Simulation summary

formula & space group & case & functional & remark & result & experiment \\
\hline
ordered Ta$_{0.5}$Nb$_{0.5}$P & Imm2, no. 44 & (100) in-plane biaxial strain of +3% & DFT-PBEsol & - & E$_{strain}$ 27.35 meV per atom; mean in-plane stress (negative in compression) 9.325 GPa & - \\
Co$_2$PBr & P$\bar{6}$m2, no. 187 & (0001) in-plane biaxial strain of -0.5% & MACE-MPA-0 (machine-learned potential) & - & lowest optical-branch frequency at the BZ center (negative for an imaginary mode) 58.17 1/cm & - \\
ordered Sc$_{0.8}$Ga$_{0.2}$N & R$\bar{3}$m, no. 166 & - & DFT-PBEsol & - & lowest optical-branch frequency at the BZ center (negative for an imaginary mode) 100.7 1/cm & - \\
Ba2Mn2Sb2O & P63/mmc & on the lattice of Ba2Mn2Bi2O & HSEsol & - & magnetic moment per atom 1.43 μB per atom & - \\
MoPtTe$_4$ (molybdenum platinum telluride) & P2/m, no. 10 & - & SevenNet-l3i5 (machine-learned potential) & doubtful: it includes the strain energy of another functional's geometry & heat of formation -0.25 eV/atom & - \\
ordered In$_{0.5}$Ga$_{0.5}$BN$_2$ & Pm, no. 6 & - & MACE-MPA-0 (machine-learned potential) & - & heat of formation -0.38 eV/atom & - \\
GeS2 & - & sheet, -0.8% biaxial strain in its plane & hybrid DFT (HSE06) & - & ionization potential (IP) 6.35 eV & - \\
ordered GaP$_{0.5}$As$_{0.5}$ & F$\bar{4}$3m, no. 216 & - & DFT-PBEsol & - & V/N 21.3 Å³/atom & - \\
Cu2O & Pn-3m & - & DFT-PBEsol & - & bulk modulus B$_0$ 130 GPa & bulk modulus = 110 GPa (cuprite, low-temperature limit) \\
Sc$_2$LaAlO$_6$ (scandium lanthanum aluminum oxide) & R3, no. 146 & at 12 GPa & DFT-PBE & - & calculated lowest direct bandgap 4.381 eV & - \\
Mg3Al2O6 & R3m & - & DFT-PBEsol & - & electron effective mass 0.34 m0 & - \\
PbTaVS$_6$ (lead tantalum vanadium sulfide) & - & nanosheet & hybrid DFT (HSE06) & - & calculated lowest direct bandgap 1.271 eV & - \\
FeAs (iron arsenide) & P6$_3$/mmc, no. 194 & - & DFT-PBEsol & - & heat of formation -0.21 eV/atom & FeAs (westerveldite, Pnma): formation enthalpy = -43.51 kJ/mol (298.15 K) \\
Li-Sr compound Li$_2$Sr & Fd$\bar{3}$m, no. 227 & - & DFT (r2SCAN) & - & mean density of states in a window of roughly ±0.2 eV centred on E$_F$ 0.872 states/eV per atom & - \\
CaH$_2$ (calcium hydride) & Fm$\bar{3}$m, no. 225 & - & revPBE & - & calculated E$_{gap}$ 0.34 eV & - \\
polar orthorhombic HfO$_2$ & Pca2$_1$, no. 29 & ε$_{biax}$ = +3% in the (001) plane, all other strains zero & hybrid DFT (HSE06) & - & calculated lowest direct bandgap 6.330 eV & unstrained HfO2 (phase not stated): smallest direct gap = 5.9 eV \\
Pd$_3$Cu$_3$Ge$_2$ (palladium copper germanide) & R$\bar{3}$m, no. 166 & at 4 GPa & DFT-PBE & - & mean density of states in a window of roughly ±0.2 eV centred on E$_F$ 0.368 states/eV per atom & - \\
LaBiAl$_2$O$_6$ (lanthanum bismuth aluminum oxide) & P4$_2$/mcm, no. 132 & +0.5% axial strain in the [100] direction & PET-OMat-S+D3(BJ) (machine-learned potential) & - & E$_{strain}$ 0.253 meV per atom; uniaxial tensile stress (negative in compression) 1.474 GPa & - \\
löllingite-type RuAs$_2$ & - & (001) in-plane biaxial strain of +2.4% & PW91 & - & V/N 17.9 Å³/atom & unstrained RuAs2 (Pnnm): volume = 16.61 Å³/atom (diffraction) \\
cubic perovskite SnPbO$_3$ & Pm$\bar{3}$m, no. 221 & - & DFT-PBEsol & - & V/N 13.5 Å³/atom & SnPbO3 (Fd-3m): volume = 15.39 Å³/atom (diffraction) \\
ordered Mg$_{0.5}$Cd$_{0.25}$Zn$_{0.25}$O & C2/m, no. 12 & - & DFT-PBE & doubtful: the cell isn't fully relaxed & V/N 11.0 Å³/atom & - \\
CdPbSSe & R3m, no. 160 & - & DFT-PBE & - & V/N 25.1 Å³/atom & - \\
ordered Ge$_{0.5}$Si$_{0.5}$O$_2$ & I$\bar{4}$, no. 82 & (110) in-plane biaxial strain of -1.2% & DFT-PBEsol & - & electron effective mass 0.54 m0 & - \\
Hf-Pt-Zn compound Hf$_4$PtZn & C2/m, no. 12 & - & DFT-PBE & - & heat of formation -0.48 eV/atom & - \\
Ni$_2$AlSe$_2$ (nickel aluminum selenide) & I4/mmm, no. 139 & - & SevenNet-l3i5 (machine-learned potential) & - & heat of formation -0.09 eV/atom & - \\
AgIn$_5$Se$_8$ (silver indium selenide) & F$\bar{4}$3m, no. 216 & - & DFT (r2SCAN) & - & crystal density 5.867 g/cc; mean nearest-neighbor separation 2.651 Å; lattice parameter a 11.41 Å; average Ag-site bond length (4 nearest neighbors) 2.605 Å & - \\
NaLaS$_2$ (sodium lanthanum sulfide) & R$\bar{3}$m, no. 166 & in the NaLuS$_2$ lattice & DFT-PBEsol & - & m$_h$* (harmonic average over directions) 0.716 m0 & - \\
Ti$_2$N$_2$O & Cmc2$_1$, no. 36 & - & DFT (LDA) & - & heat of formation -2.12 eV/atom & - \\
CsKI2 & P-3m1 & - & MACE-MPA-0 (machine-learned potential) & - & heat of formation -1.63 eV/atom & - \\
Nb3Sn & P63/mmc & - & DFT-PBEsol & - & V/N 18.3 Å³/atom & Nb3Sn (Pm-3n): volume = 18.33 Å³/atom (diffraction) \\
2H-CuYO$_2$ & P6$_3$/mmc, no. 194 & - & DFT-PBE & without LO-TO splitting & maximum zone-center phonon frequency (no LO-TO splitting) 701 1/cm & - \\
Zn$_3$O$_2$Te & Imm2, no. 44 & - & PW91 & - & calculated E$_{gap}$ 0.00 eV & - \\